First-principles data

GGA-PBE gives the (110) surface of α-Sn (Fd-3m) (11.8 Å film, hydrogen-capped) an electron affinity of 4.5 eV. LDA+U predicts that the MgS<sub>5</sub>Zn<sub>4</sub> (11-20) surface (R3m, no. 160) (7.8 Å slab) has an electron affinity of 3.7 eV. GGA-PBE predicts that the wurtzite indium phosphide (11-20) surface (P6<sub>3</sub>mc, no. 186) (6.3 Å slab) has an electron affinity of 4.2 eV. As measured, InP (F-43m) has an electron affinity of 4.35 eV. HSE gives the As<sub>4</sub>GaIn<sub>4</sub>P (100) surface (I-4m2, no. 119) (8.4 Å slab) an electron affinity of 3.7 eV. PBE+D3 predicts that the HgTe<sub>2</sub>Zn (11-20) surface (R3m, no. 160) (4.4 Å slab) has an electron affinity of 3.5 eV. GGA-PBE predicts that the Al<sub>2</sub>BaSi<sub>2</sub> (010) surface (Pnma, no. 62) (8.5 Å slab) has an electron affinity of 3.2 eV. r²SCAN predicts that the Cd<sub>2</sub>SeTe (11-20) surface (P3m1, no. 156) (8.9 Å slab) has an electron affinity of 3.9 eV. GGA-PBE predicts that the wurtzite zinc oxide (10-10) surface (5.7 Å slab) has an electron affinity of 4.5 eV. Experiment gives it an electron affinity of 4.6 eV ((10-10) face). GGA-PBEsol predicts that the monoclinic hafnium oxide (010) surface (P2<sub>1</sub>/c, no. 14) (10.4 Å slab) has an electron affinity of 1.8 eV. Measurements on HfO2 (phase not stated) find an electron affinity of 2.5 eV. B3LYP predicts that a sheet of ZrSnS4 (P2/m) (5 layers) has an electron affinity of 6.0 eV. r²SCAN predicts that the wurtzite magnesium telluride (10-10) surface (P6<sub>3</sub>mc, no. 186) (4.0 Å slab) has an electron affinity of 2.6 eV. PBE0@PBE predicts that a 2D sheet of tetragonal barium tetrafluorostannate (2L) has an electron affinity of 1.6 eV. rSCAN predicts that the (110) surface of zinc-blende GaP (F-43m) (5.8 Å film) has an electron affinity of 5.0 eV. In the lab, it shows an electron affinity of 3.45 eV (single crystal, (110) face, cleaved surface, approximate preliminary value, photoemission). r²SCAN+rVV10 predicts that a sheet of Sb4Se3Te3 (Cm) (1 layer) (remark: doubtful) has an electron affinity of 4.6 eV. GGA-PBE predicts that the (11-20) surface of wurtzite InN (P63mc) (7.2 Å film) has an electron affinity of 4.8 eV. Measurements on InN (P63mc) find an electron affinity of 5.8 eV (approximate). LDA gives the Al<sub>2</sub>AsP (11-20) surface (R3m, no. 160) (3.9 Å slab) an electron affinity of 3.9 eV. GGA-PBEsol gives the MgSe<sub>3</sub>Zn<sub>2</sub> (010) surface (Imm2, no. 44) (18.3 Å slab) an electron affinity of 4.2 eV. rVV10 gives a 2D sheet of MoSSe (P3m1, no. 156) (1 ML) (remark: doubtful) an electron affinity of 3.9 eV. rVV10 predicts that a 2D sheet of Sc<sub>2</sub>Se<sub>2</sub>Te (R-3m, no. 166) (2L) has an electron affinity of 4.7 eV. GGA-PBE predicts that the (11-20) surface of Pb2SeTe (R-3m) (8.9 Å film) has an electron affinity of 3.8 eV. GGA-PBEsol predicts that the GaIn<sub>3</sub>Te<sub>4</sub> (100) surface (I-42m, no. 121) (4.1 Å slab) has an electron affinity of 4.4 eV. SCAN predicts that the ZB gallium arsenide (110) surface (12.2 Å slab) has an electron affinity of 4.1 eV. In the lab, the (110) surface of GaAs (F-43m) shows an electron affinity of 4 eV (zinc blende, single crystal, (110) face, cleaved in UHV). LDA predicts that a sheet of BAs (P63/mmc) (1 layer) has an electron affinity of 4.4 eV. GGA-PBEsol gives the Ge<sub>3</sub>Si<sub>2</sub>Sn (010) surface (Imm2, no. 44) (H-capped slab of thickness 12.1 Å) an electron affinity of 3.6 eV. r²SCAN+rVV10 predicts that a 2D sheet of ClHf<sub>2</sub>PS<sub>2</sub> (remark: doubtful) has an electron affinity of 5.1 eV. HSE gives the B1 magnesium selenide (110) surface (9.7 Å slab) an electron affinity of 3.7 eV. revTPSS gives the AlInN<sub>2</sub> (110) surface (P4/mmm, no. 123) (4.4 Å slab) an electron affinity of 3.5 eV. HSE predicts that the (100) surface of HfTiO4 (I-4m2) (5.9 Å film) has an electron affinity of 3.6 eV. SCAN gives a 2D sheet of BiSbSe<sub>2</sub>Te (R3m, no. 160) (3L) an electron affinity of 4.9 eV. GGA-PBEsol predicts that a neutral Sn monovacancy (VSn) in a sheet of S<sub>6</sub>Sn<sub>2</sub>Zr (27 atoms per supercell) (remark: doubtful) has an electron affinity of 5.3 eV. PBE+D3(BJ) gives a 2D sheet of S<sub>7</sub>SeSn<sub>4</sub> (P3m1, no. 156) (1 ML) (remark: doubtful) an electron affinity of 5.2 eV. LDA predicts that the layered hexagonal aluminum nitride (0001) surface (6.3 Å slab) has an electron affinity of 2.5 eV. When AlN (P63mc) is measured, the electron affinity is 1.9 eV.